Simulation summary

With WC, we obtain for CoFe4Ni2 in R-3m, no. 166 a density of electronic states g(E) within roughly 0.2 eV on either side of the Fermi level of 1.167 states/eV per atom, a spin polarisation near the Fermi level of -72.37 % and a largest local spin magnetic moment μ_spin of 2.753 Bohr magnetons.
With DFT-PBEsol, we obtain for cubic BaTiO3 in Pm-3m (+1% uniaxial strain along [110], other dimensions held) (remark: doubtful) a harmonic mean of the directional hole effective masses of 1.136 m_e.
Calculations on 1T-RhTe2 in P-3m1 with r2SCAN+rVV10 yield a density of electronic states g(E) within roughly 0.2 eV on either side of the Fermi level of 0.525 states/eV per atom and a Fermi velocity averaged over the Fermi surface of 6.535 10⁵ m/s.
When unstrained NaOH (P21/m) is measured, the volume is 10.98 Å³/atom (diffraction). With DFT-PBE, we obtain for α-caustic soda in Cmcm, no. 63 (-4.5% uniaxial strain along [010]) a volume of 10.8 A^3/atom.
Calculations on MgCd2S3 in Imm2 (on the lattice of MgCd2Se3) with SCAN yield a theoretical energy gap of 1.80 eV.
Calculations on ordered MoSe1.75Te0.25 in Pm, no. 6 (+4.5% biaxial strain in the (001) plane) with PBE+D3(BJ) yield a theoretical energy gap of 0.27 eV.
Calculations on ordered Hg0.25Cd0.75S0.5Se0.5 in P3m1, no. 156 (+1% biaxial strain in the (0001) plane) with SevenNet-l3i5+D3(BJ) (machine-learned potential) yield a strain energy per atom of 1.306 meV atom⁻¹ and a half-trace of the in-plane stress tensor (compression negative) of 0.764 GPa.
In the lab, unstrained FePt (CuAuI type, P4/mmm) shows an ordered moment of 2.8 μB (for Fe, 300 K, atomically ordered). With BLYP, we obtain for FePt in Pm-3m, no. 221 (on the lattice of MnFe) a density of electronic states g(E) within roughly 0.2 eV on either side of the Fermi level of 1.270 states/eV per atom, a Fermi velocity averaged over the Fermi surface of 3.588 10⁵ m/s, a spin polarisation near the Fermi level of -60.79 % and a largest local spin magnetic moment μ_spin of 2.637 Bohr magnetons.
With DFT (r2SCAN), we obtain for VNbMo2O10 in P4mm (+2.4% shear strain between [001] and [100]) a magnetic moment per atom of 0.01 μB/atom.
In experiments on unstrained PdSe (B34, PdS type, P42/m), c = 6.912 Å. In experiments on unstrained PdSe (P42/m), the density is 7.8 g/cm³. With DFT-PBEsol, we obtain for palladium monoselenide in P4_2/m, no. 84 (-1% uniaxial strain along [100]) a c-axis lattice parameter of 6.936 Å, a volumetric mass density of 7.902 g/cm³, a ⟨dNN⟩ of 2.433 Å, a minimum distance from Pd to its nearest neighbors of 2.427 Å, a longest Pd bond length in the first coordination shell of 2.457 Å and an average lateral strain of 0.391 %.
Calculations on AlBN2 in P3m1 (+2.25% shear strain between [1-100] and [11-20]) with DFT-PBEsol yield a theoretical energy gap of 3.94 eV.
Calculations on O7ScSi2Y in C2, no. 5 (on the lattice of YLuSi2O7) with DFT-PBEsol yield a ⟨dNN⟩ of 1.747 Å and a mean bond length between the Sc site and its 6 nearest neighbours of 2.148 Å.
With DFT (r2SCAN), we obtain for a two-dimensional (2D) nanosheet of Ge2S5Sb2 (on the lattice of Ge2Al2S5) a theoretical energy gap of 0.00 eV.
Calculations on ordered Hg0.5Zn0.5Se in P3m1, no. 156 with DFT-PBEsol yield a volume of 25.6 A^3/atom.
In the lab, AlCu2Mn (Fm-3m) shows a volume of 13.17 Å³/atom (diffraction). Calculations on AlCu2Mn Heusler alloy in Fm-3m, no. 225 with DFT (r2SCAN) yield a volume of 13.0 A^3/atom.
Calculations on RuCoSi4 in R-3m (at 2.5 GPa) with PET-OMat-S (machine-learned potential) yield a volume of 13.8 A^3/atom.
In experiments on Ru (hcp, P63/mmc), the bulk modulus is 319.1 GPa (powder, 300 K, XRD compression curve to 151 GPa). With DFT-PBEsol, we obtain for Ru in Fm-3m a bulk modulus of 339 GPa.
With PBE+D3(BJ), we obtain for Sn2SSe3 in P3m1 (on the lattice of W2SSe3) a density of electronic states g(E) within roughly 0.2 eV on either side of the Fermi level of 0.503 states/eV per atom.
Calculations on a two-dimensional (2D) nanosheet of CdGeI6 with DFT-PBEsol yield a lattice parameter a of 7.104 Å, a ⟨dNN⟩ of 2.778 Å, an out-of-plane distance between the outermost atoms of 3.274 Å, a minimum distance from I to its nearest neighbors of 2.755 Å and a longest I bond length in the first coordination shell of 2.940 Å.
Experimentally, unstrained Tl4V2O7 (P-3m1) has a = 5.939, c = 7.732 Å (293 K, diffraction). Experimentally, unstrained Tl4V2O7 (phase not stated) has a density of 8.21 g/cm³ (292 K). With DFT-PBE, we obtain for thallium pyrovanadate in P-3m1, no. 164 (-1% uniaxial strain along [1-100]) a lattice parameter a of 6.043 Å, a c-axis lattice parameter of 7.921 Å, a volumetric mass density of 6.776 g/cm³, a ⟨dNN⟩ of 2.013 Å, a minimum distance from V to its nearest neighbors of 1.704 Å and a longest V bond length in the first coordination shell of 1.814 Å.
Calculations on In2AlN3 in P-3m1 (at 8 GPa) with DFT (LDA) yield an average electron effective mass of 0.27 m_e.
With PET-OMAD-S (machine-learned potential), we obtain for cesium lead iodide dibromide in P4/mmm, no. 123 a volume of 43.1 A^3/atom.
Calculations on GaO6TaTi in P4_2nm, no. 102 with LAK (remark: doubtful: it includes the strain energy of another functional's geometry) yield a formation enthalpy of -3.00 eV/atom.
With DFT-PBEsol, we obtain for O4RhSnSr in I4mm, no. 107 a formation enthalpy of -1.53 eV/atom.